Calculated properties

According to r²SCAN+U and HSE06, HfV3O9 [Cc] has an elastic constant (C11) of 57.8 GPa, an elastic constant (C12) of 22.3 GPa, an elastic constant (C13) of 10.8 GPa, an elastic constant (C22) of 81.4 GPa, an elastic constant (C23) of 35.0 GPa and an elastic constant (C33) of 68.7 GPa.
According to DFT (r2SCAN), Pb4TiO6 [Cc] has an elastic constant (C11) of 56.2 GPa, an elastic constant (C12) of 11.8 GPa, an elastic constant (C13) of 32.3 GPa, an elastic constant (C22) of 51.0 GPa, an elastic constant (C23) of 19.2 GPa and an elastic constant (C33) of 70.5 GPa.
At the DFT (r2SCAN) level, α-gallium(III) phosphate shows an elastic constant (C11) of 66.4 GPa, an elastic constant (C12) of 22.1 GPa, an elastic constant (C13) of 25.4 GPa, an elastic constant (C33) of 105 GPa, an elastic constant (C44) of 37.3 GPa and an elastic constant (C14) of 3.9 GPa. Experimentally, it has a C11 of 66.52 GPa (single crystal, Brillouin scattering), a C12 of 21.81 GPa (alpha-quartz type, single crystal, 298 K), a C13 of 24.9 GPa (experiment quoted from Wallnöfer et al.), a C33 of 103.9 GPa (single crystal, Brillouin scattering) and a C44 of 37.7 GPa (experiment quoted from Wallnöfer et al.).
According to DFT (r2SCAN), Ca2ScAlS5 [Cmc21] has an elastic constant (C11) of 133 GPa, an elastic constant (C12) of 31.0 GPa, an elastic constant (C13) of 22.1 GPa, an elastic constant (C22) of 87.1 GPa, an elastic constant (C23) of 44.6 GPa and an elastic constant (C33) of 60.7 GPa.
At the r²SCAN and PBEsol+U level, Cu4FeGe2S7 [C2] shows an elastic constant (C46) of -2.2 GPa.
At the DFT (r2SCAN) level, Hg3S2F2 [I213] shows an elastic constant (C11) of 72.6 GPa, an elastic constant (C12) of 23.1 GPa and an elastic constant (C44) of 5.1 GPa.
According to DFT (r2SCAN), Cu2ZnSnS4 [Pmn21] has an elastic constant (C44) of 27.3 GPa, an elastic constant (C55) of 25.3 GPa and an elastic constant (C66) of 29.3 GPa.
According to r²SCAN+U and HSE06, CaVSi2O7 [C2] has an elastic constant (C46) of 17.1 GPa.